First-principles data

[r2SCAN] Ag3 Ga2 S6 Tl1 [I-4]: bulk modulus = 62 GPa
[LAK] Mn1 Nb1 O6 Sr2 [Fm-3m], initial structure: I4/mmm: density of states within about 0.2 eV of the Fermi energy = 0.160 states/eV per atom, spin polarization near the Fermi level = 100 %, largest atomic spin magnetic moment = 3.740 μB
[HSE06] LaFeO3 [Pnma]: largest atomic spin magnetic moment = 4.245 μB; vs experimental value: ordered moment 4.4 μB (orthorhombic perovskite, for Fe, neutron diffraction)
[LDA] C11b Ti2Pd, strained +1.5% in shear between [100] and [001]: computed VBM–CBM gap = 0.00 eV
[HSE06] Ba2PdNiSb2 [P-6m2], +2.4% biaxial strain in the (0001) plane, other dimensions held (remark: doubtful: the cells may be in different spin or electronic states, so their differences needn't come from the stated change): average in-plane stress (σxx + σyy)/2 (tensile > 0) = 3.254 GPa
[PBEsol] Cu2 Ge1 Hg1 Se3 Te1 [Cm]: E_form = -0.20 eV/atom
[r2SCAN] Hg1 S2 Te1 Zn2 [I-4m2]: volume = 24.6 Å³ per atom
[rev-vdW-DF2] C1 Te2 [P-3m1]: density of states within about 0.2 eV of the Fermi energy = 0.617 states/eV per atom, average Fermi velocity = 6.806 10⁵ m/s
[HSE06] HgMg4S5 [I-4], +1.5% uniaxial strain along [110]: computed VBM–CBM gap = 3.42 eV
[LDA] In2 Mg1 Te4 [Ama2]: hole eff. mass (directional harmonic avg.) = 0.425 m_0
[DD-PBE0] Br1 Cl1 I1 La1 [P-1]: computed VBM–CBM gap = 4.50 eV
[v2-sregTM] Hf1 N2 Ti3 [Imma], using the Ti3VN2 cell parameters: density of states within about 0.4 eV of the Fermi energy = 0.436 states/eV per atom
[PBEsol] Bi1 In2 N1 [P4/nmm]: density = 8.737 g/cm3, average nearest-neighbor distance = 2.456 angstrom, unit-cell edge length a = 4.438 angstrom, c = 8.734 angstrom, average distance from the In site to the atoms in its nearest-neighbour shell = 2.281 angstrom
[OFR2] pyrite-type NiF2, ferromagnetic alignment: volume = 9.9 Å³ per atom; vs experimental value: NiF2 (P42/mnm): volume 11.11 Å³/atom (diffraction)
[PET-OMAD-S (machine-learned potential)] Mo4W5 [P-3m1], on the lattice of Ta4W5: C44 = 98.08 GPa, polycrystalline Poisson's ratio ν (Hill average) = 0.322, speed of sound (longitudinal, polycrystalline) = 4.883 km/s, aggregate shear-wave velocity VS = 2.501 km/s, ΘD (elastic) = 327.9 K
[MACE-MPA-0 (machine-learned potential)] InAl3AsPSb2 [I212121]: Hill shear modulus = 27.34 GPa, Hill Young's modulus EH = 71.34 GPa, polycrystalline Poisson's ratio ν (Hill average) = 0.305, calculated Vickers hardness (empirical relation) = 4.128 GPa, speed of sound (longitudinal, polycrystalline) = 4.839 km/s, aggregate shear-wave velocity VS = 2.565 km/s
[HSE06] Ba4 Bi3 Li1 O12 [Im-3m], using the LiBa4Ta3O12 cell parameters: computed minimum direct band gap = 2.356 eV, median optical transition energy = 10.05 eV
[MS-PBEl] La1 Y4 [I4/m]: volume = 34.3 Å³ per atom
[WC] Ni4 Ta1 [R-3m]: density of states within about 0.2 eV of the Fermi energy = 1.559 states/eV per atom, spin polarization near the Fermi level = -50.61 %, largest atomic spin magnetic moment = 0.613 μB
[MACE-MPA-0 (machine-learned potential)] Au2 Bi2 Cu3 Ni1 [Amm2]: lowest ω_opt(Γ) (< 0 if imaginary) = 22.35 1/cm
[PBEsol] As1 Fe3 [P6_3/mmc]: lowest ω_opt(Γ) (< 0 if imaginary) = 98.58 1/cm
[HSE06] Al1 K1 Se2 [I4/mcm], biaxial ε∥ = -1.2%, (001) plane: volume = 26.0 Å³ per atom
[HSE06] Ag1 Ba1 Ga1 Mg1 [R3m], uniaxial ε_[0001] = +3.6%, ε⊥ = 0: density of states within about 0.2 eV of the Fermi energy = 0.505 states/eV per atom, average Fermi velocity = 4.446 10⁵ m/s
[PBEsol] Cd2 Hg2 K1 Sb3 [R-3m], using the KCd2Hg2As3 cell parameters: density of states within about 0.2 eV of the Fermi energy = 0.162 states/eV per atom